Calculated properties

HSE predicts that TiCuIn (P63/mmc) has a N(E) within ~0.2 eV of E_F of 0.514 states/eV per atom, a G_H of 58.93 GPa, a Hill-averaged Young's modulus of 150.7 GPa, an isotropic Poisson ratio (VRH) of 0.279, a longitudinal sound velocity v_l (polycrystalline) of 5.054 km s⁻¹ and a S-wave velocity of the polycrystalline material of 2.800 km s⁻¹.

PET-OMat-S (machine-learned potential) gives AgIrCu (P4/nmm, #129) (remark: without LO-TO splitting) a maximum zone-center phonon frequency (no LO-TO splitting) of 235 cm-1.

LDA gives ZrPt2Ni (P4/mmm, #123) (remark: without LO-TO splitting) a maximum zone-center phonon frequency (no LO-TO splitting) of 209 cm-1.

revPBE0+SOC gives Pb3Sn2S3Se2 (R3m, #160) (P = 1 GPa) a calculated lowest direct bandgap of 1.078 eV.

HSE gives Ta2Nb3 (Fmmm, #69) a calculated energy gap of 0.0 eV.

r²SCAN predicts that ZnGaAlSO3 (P1, #1) has a highest Γ-point phonon frequency of the simulation cell of 741.9 cm-1 and an alloy formation enthalpy from the I-4 parent compounds ZnGaAlS4 and ZnGaAlO4 of 24.26 meV atom⁻¹.

HSE predicts that GaB3N4 (Pm) (on the lattice of ScB3N4) (remark: without LO-TO splitting) has a maximum zone-center phonon frequency (no LO-TO splitting) of 1179 cm-1.

WC gives GaAlN2 (P4/mmm, #123) (P = 12 GPa) a V/N of 9 Å3/atom.

r²SCAN gives InGa2AlO6 (R-3, #148) (biaxial ε_∥ = +1.5%, (0001) plane) an energy relative to the unstrained structure of 7.381 meV atom⁻¹ and a mean biaxial stress (tension positive) of 7.366 GPa.

GGA-PBEsol predicts that Si5C (P3m1, #156) (P = 4 GPa) has a V/N of 16 Å3/atom.

mBEEF gives HfTiZnCu (P4mm, #99) (at the lattice parameters of HfTiAuCu) a N(E) within ~0.2 eV of E_F of 0.381 states/eV per atom and an average v_F of 4.680 10⁵ m/s.

CHGNet 0.3.0 (machine-learned potential) gives lutetium monotelluride (P4/nmm, #129) (remark: doubtful: it relaxed to a cell whose proportions differ from the given one's by over 8%) a V/N of 28 Å3/atom. Experiment gives LuTe (Fm-3m) a volume of 26.48 Å³/atom (diffraction).